DFT results

AuLaSe$_{2}$ (Pnnm, orthorhombic) (-1.5% (010) biaxial strain) was studied in DFT-HSE06 (remark: without LO-TO splitting), where its top zone-centre optical mode equals 230 1/cm.
Within AM05, Li$_{2}$NaBrI$_{2}$ (I4/mmm, tetragonal) (remark: without LO-TO splitting) is found to have a top zone-centre optical mode of 163 1/cm.
When unstrained SrWO4 (I41/a) is measured, the highest zone-centre phonon is 921 cm⁻¹ (room-temperature Raman scattering). Within DFT-PBEsol, scheelite SrWO4 (I41/a) (+1.6% uniaxial strain along [110], other dimensions held) (remark: without LO-TO splitting) is found to have a top zone-centre optical mode of 911 1/cm.
MgLiCsS$_{2}$ (C2/m, monoclinic) was studied in DFT-HSE06 (remark: without LO-TO splitting), where its top zone-centre optical mode equals 414 1/cm.
GeSn8C (R3m) was studied in MACE-MPA-0 (machine-learned potential) (remark: without LO-TO splitting), where its top zone-centre optical mode equals 424 1/cm.
Cd$_{2}$YAsO$_{6}$ (R3, rhombohedral) (in the YCd$_{2}$SbO$_{6}$ lattice) was studied in DFT-PBEsol (remark: without LO-TO splitting), where its top zone-centre optical mode equals 631 1/cm.
Within DFT-r2SCAN, CaCs$_{2}$H$_{2}$F$_{2}$ (I4/mmm, tetragonal) (under 1 GPa) (remark: without LO-TO splitting) is found to have a top zone-centre optical mode of 976 1/cm.
Within DFT-PBEsol, CrSbF6 (R-3) (remark: without LO-TO splitting) is found to have a top zone-centre optical mode of 556 1/cm.
Within DFT-PBEsol, Hf$_{4}$AlN$_{4}$ (I4/m, tetragonal) (in the ScHf$_{4}$N$_{4}$ lattice) (remark: without LO-TO splitting) is found to have a top zone-centre optical mode of 514 1/cm.
CdZn3S4 (Amm2) (+1.6% biaxial strain in the (001) plane, other dimensions held) was studied in DFT-PBEsol (remark: without LO-TO splitting), where its top zone-centre optical mode equals 317 1/cm.
Within PET-OMat-S (machine-learned potential), AgNiTi$_{4}$ (P4/mmm, tetragonal) (in the Ti$_{4}$NiCu lattice) (remark: without LO-TO splitting) is found to have a top zone-centre optical mode of 335 1/cm.
HgAu$_{2}$SiS$_{2}$Se$_{2}$ (Fmm2, orthorhombic) (in the Ag$_{2}$HgSiS$_{2}$Se$_{2}$ lattice) was studied in DFT-PBEsol (remark: without LO-TO splitting), where its top zone-centre optical mode equals 439 1/cm.
Co$_{2}$CaAs$_{2}$ (P$\bar{3}$m1, trigonal) was studied in DFT-PBEsol (remark: without LO-TO splitting), where its top zone-centre optical mode equals 290 1/cm.
Hg4CdSe2Te3 (Imm2) (+0.5% biaxial strain in the (010) plane) was studied in Stillinger-Weber (force field) (remark: without LO-TO splitting), where its top zone-centre optical mode equals 228 1/cm.
Within PET-OMat-S (machine-learned potential), CuBiO$_{4}$ (Cmmm, orthorhombic) (-1% (001) biaxial strain) (remark: without LO-TO splitting) is found to have a top zone-centre optical mode of 562 1/cm.
Al$_{3}$Zr$_{2}$Ge (Pmm2, orthorhombic) was studied in MACE-MPA-0 (machine-learned potential) (remark: without LO-TO splitting), where its top zone-centre optical mode equals 472 1/cm.